Computed values

PBEsol predicts that 211 MAX phase Zr₂CAl has an average DOS within approximately ±0.2 eV of the Fermi level of 0.330 states/eV per atom, a polycrystalline shear modulus in the Voigt-Reuss-Hill approximation of 96.92 GPa, a Hill Young's modulus EH of 233.6 GPa, an elastic stiffness c11 of 274.7 GPa, an elastic stiffness c12 of 67.32 GPa and an elastic stiffness c13 of 67.70 GPa. PBE predicts that Ca2TiFeO6 [P4/mmm] (remark: doubtful: it includes the strain energy of another functional's geometry) has an enthalpy of formation of -2.5 eV atom⁻¹. PBEsol predicts that hexagonal Fe₃Sn (spins ferromagnetic) has a magnetic moment per atom of 1.7 μB/atom. Measurements on Fe3Sn (P63/mmc) find a net moment of 1.7 μB/atom (at 2 K, by SQUID magnetometry, on a single crystal). PBE+D3(BJ) gives LiNbO3-type MgSiO₃ (-2.4% uniaxial strain along [1-100], other dimensions held) a strain-induced change in total energy of 7.592 meV atom⁻¹ and a uniaxial stress σ (positive in tension) of -12.13 GPa.